formula	symmetry	system	theory	remark	result	lab value
(110)-oriented TaW2Mo8 surface	C2/m	8.3 Å film	r²SCAN	-	E_surf 3.44 J m⁻²	-
Mo2Ir3Pt3	Pm	-	revTPSS	doubtful: it includes the strain energy of another functional's geometry	formation energy referenced to the P63/mmc phases of MoIr3 and MoPt3 69.42 meV per atom	-
B4P2AsSb	P-4m2	neutral P interstitial, 32-atom cell	HSE	-	calculated largest eigenvalue gap in the neighborhood of the Fermi level 0.559 eV; calculated gap between the highest occupied and lowest unoccupied levels 0.559 eV; total spin moment per cell 1 μB; largest single-site spin moment (m_max) 0.135 μB	-
YNiGe2	Cmcm	(100) surface, 10.1 Å film	r2SCAN+rVV10	-	DOS within ~0.2 eV of EF 0.529 states/eV per atom	-
ordered InP0.6As0.4	C2/m	Ge_P (site 2 of 2), 1 in 9	DFT-LDA	-	DOS within ~0.4 eV of EF 0.481 states/eV per atom	-
Ag11CuSn3Sb	Pmm2	-	BEEF-vdW	-	DOS within ~0.4 eV of EF 0.266 states/eV per atom	-
Ca3V2O8	C2/m	Nb substituting for V, 1 in 8	WC	doubtful: it includes the strain energy of another functional's geometry	substitution energy E_sub 0.00 eV	-
C11b Cr2Al	I4/mmm	Be_Al, 11.1% Be	HSE	-	DOS within ~0.4 eV of EF 0.471 states/eV per atom	-
Zn3Se2Te	I-4m2	-	MACE-MPA-0 (machine-learned potential)	-	incompressibility 51 GPa	-
Sc2AsSe	P4/mmm	Se_Sc× (next to 4 As and 2 Se), 32-atom cell	DFT-LDA	-	DOS within ~0.4 eV of EF 0.460 states/eV per atom	-
TaNi2Te3	P21/m	2D form, 2 layers	HSE06+D3(BJ)	-	DOS within ~0.2 eV of EF 0.261 states/eV per atom	-
Pt2Ni6Ge3Si5	Pm	neutral B interstitial, 32-atom cell, from the pure elements	GGA-PBEsol	-	formation energy 1.83 eV	-
alpha-V2O5	Pmmn	Fe substituting for V, 1 in 8	GGA-PBEsol	doubtful: the cell isn't fully relaxed	substitution energy E_sub 5.28 eV	-
MnS2	P-3m1	-	HSE	-	calculated band gap Eg 0.00 eV	MnS2 (Pa-3): band gap 2.0 eV (approximate value quoted from Zhou et al.)
chalcopyrite AgInS2	I-42d	Na substituting for Ag, 25% Na	HSE	-	calculated largest eigenvalue gap in the neighborhood of the Fermi level 1.803 eV; calculated gap between the highest occupied and lowest unoccupied levels 1.803 eV	undoped AgInS2 (I-42d): band gap 1.86 eV (300 K, polarized electroreflectance)
MgTiIrRh	F-43m	Ag substituting for Rh, 1 in 8	HISS	-	DOS within ~0.4 eV of EF 0.179 states/eV per atom	-
Ti2NbRu3	-	(110)-cut slab, about 9 Å thick ({110} on the underlying cubic axes)	rev-vdW-DF2	-	calculated band gap Eg 0.00 eV	-
Pb3SeTe2	Pmmn	(100) surface, 8.9 Å film	v2-sregTM	-	calculated band gap Eg 1.03 eV	-
ScHf2Al9	P4/mmm	Ga_Al (site 4 of 4), 1 in 36	mBEEF	-	DOS within ~0.4 eV of EF 0.354 states/eV per atom	-
Rb3KZn2Ge2	Pm	Va_Ge× (site 2 of 2), 32-atom cell	r²SCAN	doubtful	total spin moment per cell 0.000 μB	-
SrMgTiPt2	I-4m2	Ca_Mg, 1 in 5	OFR2	doubtful: it includes the strain energy of another functional's geometry	substitution energy E_sub 0.74 eV	-
NbTi2SiC4	P3m1	-	optB88-vdW	-	DOS within ~0.2 eV of EF 0.445 states/eV per atom	-
(10-10)-oriented ordered Sn0.5Ge0.5 surface	P63mc	3.7 Å film, hydrogen-capped	HSE12s	doubtful: this k-mesh is coarse for a metal	electron affinity 3.36 eV	-
In3BAs2Sb2	Cm	-	MACE-MPA-0+D3(BJ) (machine-learned potential)	-	ΘD (elastic) 201.1 K	-
(11-20)-oriented Ga2Al2P3As surface	P3m1	5.8 Å film	DFT-LDA	doubtful: it includes the strain energy of another functional's geometry	E_surf 0.94 J m⁻²	-
Ba5P4	Cmce	(001) surface, 4.2 Å film	HSE	-	calculated lowest direct band-gap energy E_dir 0.923 eV	-
Li2TlCl3	-	(010)-cut slab, about 8 Å thick (on the ordered crystal's own axes), with Rb for the outermost Tl	HSE	-	electron affinity 1.35 eV	-
MoGeSi	P4/nmm	-	HSE	-	calculated band gap Eg 0.00 eV	-
LaBiO3	P21/c	Va_Bi×, 40-atom cell	HSE	-	calculated largest eigenvalue gap in the neighborhood of the Fermi level 1.386 eV; calculated gap between the highest occupied and lowest unoccupied levels 1.199 eV; total spin moment per cell 1 μB; largest single-site spin moment (m_max) 0.233 μB	-
(11-20)-oriented AuCuSnBi surface	P3m1	6.5 Å film	GGA-PBEsol	-	workfunction 4.49 eV	-
InBPAs	Pmm2	neutral In-on-P antisite, 32-atom cell, from the pure elements	r²SCAN	-	formation energy 1.30 eV	-
TiGe	Cmcm	-	HSE	-	calculated band gap Eg 0.00 eV	-